We ran DFT (r2SCAN) on Ba2ThO4 (space group Pbam) and found that its volume is 19.3 Å³ per atom. We ran hybrid DFT (HSE06) on Sr2CdWO6 (space group P21/c) and found that its volume is 13.6 Å³ per atom. We ran hybrid DFT (HSE06) on monoclinic Ba3Si2As4 (space group C2/c) and found that its volume is 30.6 Å³ per atom. Experimentally, it has a volume of 30.00 Å³/atom (diffraction). When rhombohedral Sn4GeTe4Se (space group R3m) is calculated with r2SCAN+rVV10, the volume is 30.0 Å³ per atom. We ran DFT (r2SCAN) on tetragonal Hf2MnZn (space group P4/mmm) and found that its volume is 16.8 Å³ per atom. When tetragonal LaCoSi3 (space group I4mm) is calculated with DFT (r2SCAN), the volume is 16.8 Å³ per atom. We ran r2SCAN+U on triclinic Cu2Cd3(AsO4)4 (space group P1) and found that its volume is 13.9 Å³ per atom. We ran DFT (r2SCAN) on hexagonal CsHoO2 (space group P63/mmc) and found that its volume is 18.2 Å³ per atom.